Simulation summary

Formula & Symmetry & System & Method & Remark & Result & measured \\
\hline
ZnGeSn$_2$P$_4$ & I-4 & - & PET-MAD-S 1.6 (machine-learned potential) & - & elastic constant C11 94.51 GPa; elastic constant C12 44.43 GPa; elastic constant C13 41.19 GPa; elastic constant C33 37.27 GPa; elastic constant C44 25.48 GPa & - \\
cubic strontium titanium trioxide & Pm-3m & uniaxial strain ∥ [001]: -3% & optB88-vdW & - & volume 11.9 Å³/atom & unstrained SrTiO3 (Pm-3m): volume 11.91 Å³/atom (diffraction) \\
AuCuGe$_2$ & Pmn2$_1$ & lattice fixed to that of IrAuGe$_2$ & RPBE & - & density of states within about 0.2 eV of the Fermi level 0.383 states/eV per atom & - \\
SnCdSc$_4$C$_2$ & P-6m2 & - & DFT (PBE) & - & density of states within about 0.2 eV of the Fermi level 0.684 states/eV per atom & - \\
Hf5NbC3N3 & P3m1 & -0.5% biaxial strain in the (0001) plane & DFT (PBE) & - & volume 11.9 Å³/atom & - \\
GaScN$_2$ & R-3m & uniaxial strain ∥ [11-20]: +1.5% & SevenNet-l3i5 (machine-learned potential) & - & energy relative to the unstrained cell 1.217 meV/atom; uniaxial stress, positive in tension 2.352 GPa & - \\
InAuMn$_2$ & P4/mmm & - & DFT (PBEsol) & - & formation energy 0.10 eV/atom & - \\
Y$_2$La$_4$O$_9$ & C2/m & +1.6% isotropic strain within the (001) plane & PET-OMAD-S (machine-learned potential) & doubtful: it relaxed to a cell whose proportions differ from the given one's by over 8% & volume 15.6 Å³/atom & - \\
Zn$_2$SeTe & P3m1 & - & AM05 & - & lowest optical phonon at the zone centre (negative if imaginary) 39.72 cm⁻¹ & - \\
SnPb & I-4m2 & - & rSCAN & - & density of states within about 0.2 eV of the Fermi level 0.534 states/eV per atom; mean Fermi velocity 12.24 10⁵ m/s & - \\
V$_3$HfO$_8$ & Cmmm & - & PET-OMat-S (machine-learned potential) & without LO-TO splitting & highest zone-center phonon 778 cm-1 & - \\
B1 lead monoselenide & - & uniaxial strain ∥ [110]: +1.6% & GFN1-xTB (tight binding) & - & energy relative to the unstrained cell 1.318 meV/atom; uniaxial stress, positive in tension 1.040 GPa & - \\
GaP & F-43m & on the lattice of InP & GFN1-xTB (tight binding) & - & longitudinal speed of sound in a polycrystal 4.628 km/s; transverse speed of sound in a polycrystal 2.991 km/s; elastic Debye temperature 327.1 K & unstrained GaP (sphalerite, F-43m): Debye temperature 446 K \\
Zn$_4$CdS$_4$Se & R3m & [1-100], [0001] shear strain component = +6.75% & Stillinger-Weber (force field) & - & energy relative to the unstrained cell 8.579 meV/atom; shear stress 2.002 GPa & - \\
MnPS3 & C2/m & - & rev-vdW-DF2 & - & calculated smallest direct gap 1.048 eV & band gap 3.0 eV (monoclinic) \\
CoPb$_2$Se$_2$Te & P3m1 & - & MACE-MPA-0 (machine-learned potential) & - & bulk modulus 47 GPa & - \\
ordered Mg$_{0.5}$Zn$_{0.5}$S$_{0.25}$Se$_{0.25}$Te$_{0.5}$ & P4mm & - & DFT-LDA & - & density of states within about 0.2 eV of the Fermi level 0.144 states/eV per atom & - \\
Bi$_4$MnHfCa$_2$ & P-4m2 & - & r2SCAN meta-GGA & doubtful: it includes the strain energy of another functional's geometry & formation energy -0.45 eV/atom & - \\
MoSeTe & - & freestanding sheet, +3% equibiaxial in-plane strain & DFT (PBEsol) & without LO-TO splitting & highest zone-center phonon 318 cm-1 & - \\
InAgO & Cmme & - & r2SCAN meta-GGA & doubtful: it includes the strain energy of another functional's geometry & formation energy -0.37 eV/atom & - \\
MoWO$_6$ & Pmm2 & uniaxial strain ∥ [001]: +0.75% & DFT (PBEsol) & - & longest distance from W to its first shell of neighbours 1.899 Å; mean transverse strain -0.117 % & - \\
RuRe & P3m1 & - & PET-OMat-S (machine-learned potential) & - & formation energy -0.06 eV/atom & - \\
Sn$_2$V$_4$O$_9$F$_2$ & C2/m & - & r2SCAN meta-GGA & - & magnetic moment 0.23 μB/atom & - \\
Si2GeN4 & P21/m & - & r2SCAN meta-GGA & - & hole mass (harmonic mean over directions) 1.125 m_e & - \\